| Crystal | Symmetry | Case | Method | Calculated band gap [eV] | expt. |
|---|---|---|---|---|---|
| BN | No. 187 | - | optB88-vdW | 4.35 | optical gap = 6.04 eV (deep-UV cryogenic micro-photoluminescence of the exciton) |
| LaLuAl2O6 | No. 121 | at p = 6 GPa | PBE+D3 | 3.90 | - |